| formula | symmetry | system | theory | remark | result | lab value |
|---|---|---|---|---|---|---|
| Ta2W6CoAl | P2/m | - | r2SCAN | - | bulk modulus K 256 GPa | - |
| delafossite CuGaO2 | R-3m | - | r2SCAN | - | volume 11 A^3/atom | volume 11.32 Å³/atom (diffraction) |
| BaLuHO2 | Imma | - | DD-RSH-CAM with spin-orbit coupling | - | calculated band gap 5.2 eV | - |
| Ba2Sr6Hf2Sn2O14SeS | C2 | - | r2SCAN | - | bulk modulus K 106 GPa | - |
| MgAuScO3 | P21/m | - | r2SCAN | - | formation enthalpy -2.6 eV/atom | - |
| Sr3GeN3 | R-3 | - | r2SCAN | - | minimum swap energy ΔE_swap over pairs of unlike atoms 3.67 eV | - |
| OsSbO4 | C2/c | - | r2SCAN | - | G 82 GPa; elastic modulus (E) 198 GPa | - |
| Mg9In14GeS32 | R3m | - | r2SCAN | - | magnetic moment per atom 0.0 μB per atom | - |
| Sc2Ga5RhO12 | P-1 | - | r2SCAN | - | G 73 GPa; elastic modulus (E) 193 GPa | - |
| Li3YSb2 | P-3m1 | (0001) surface plane | r²SCAN+rVV10 | - | specific surface energy 0.6 J/m² | - |
| Li25Zr12CN23 | P1 | - | r2SCAN | - | magnetic moment per atom 0.0 μB per atom | - |
| tolovkite (IrSbS) | - | (211) surface plane | r²SCAN+rVV10 | may be polar | specific surface energy 1.8 J/m² | - |
| Ba3Ti2O7 | I4/mmm | non-spin-polarized | r2SCAN | - | formation enthalpy -3.3 eV/atom | - |
| Mg4ZnSe5 | R3m | - | HSE06 | - | calculated minimum vertical gap between the valence and conduction bands 3.05 eV; calculated band gap with SOC 2.92 eV | - |
| LaRhO3 | Pnma | (100) surface | r2SCAN | - | IP 4.3 eV | - |
| NaTa2N3 | P-3m1 | (01-12) surface plane | r2SCAN | - | specific surface energy 1.0 J/m² | - |
| BiAlO3 | Pmc21 | - | DD-RSH-CAM with spin-orbit coupling | - | calculated band gap 3.9 eV | - |
| Ir7PtB8Br | Pmmn | - | r2SCAN | - | magnetic moment per atom 0.0 μB per atom | - |
| MgAu2SnO4 | C2/c | - | the study of doping limits (r²SCAN, against HSE06's band edges) | - | n-type doping limit below the conduction band minimum 1.06 eV; p-type pinning level E_pin − E_VBM -1.27 eV | - |
| CsSc2Zr14Ga4Si10Sb2 | Cmmm | - | r2SCAN | - | G 62 GPa; elastic modulus (E) 155 GPa | - |
| Pb2Os2O7 | Fd-3m | neutral vacancy on the O sublattice, at the O-rich extreme | r2SCAN | - | defect formation enthalpy ΔHf -1.8 eV | - |
| TlCl | I41/amd | - | r²SCAN+rVV10 | - | magnetic moment per atom 0.0 μB per atom | - |
| Co2SnGe | P21/c | - | HSE06 | - | calculated minimum vertical gap between the valence and conduction bands 0.49 eV | - |
| CsIn8As7Te2 | P-4m2 | - | HSE06 | - | calculated band gap 0.5 eV | - |
| Zn2Ge3O8 | Pmn21 | - | r2SCAN | - | formation enthalpy -1.7 eV/atom | - |
| Mn3N | Pmma | - | r2SCAN | - | theoretical density 6.09 g/cm3; energy relative to competing phases 24 meV per atom; cohesive energy per atom 3.97 eV/atom; DOS(EF) 0.44 per eV per atom | - |
| LiCuAlBS4 | Pc | - | r2SCAN | - | formation enthalpy -0.9 eV/atom | - |
| Pd2Be | I4/mmm | - | r2SCAN | - | formation enthalpy -0.5 eV/atom | - |
| Ru3Zn | C2/m | - | r2SCAN | - | G 125 GPa; elastic modulus (E) 319 GPa | - |
| Si2AsH4 | R-3 | - | r2SCAN | - | magnetic moment per atom 0.0 μB per atom | - |
| CaTb2S4 | I-42d | (111) surface plane | r2SCAN | - | specific surface energy 0.8 J/m² | - |
| Bi3B4Br5 | P1 | (010) surface plane | r²SCAN+rVV10 | perhaps lowered by a distortion | specific surface energy 0.3 J/m² | - |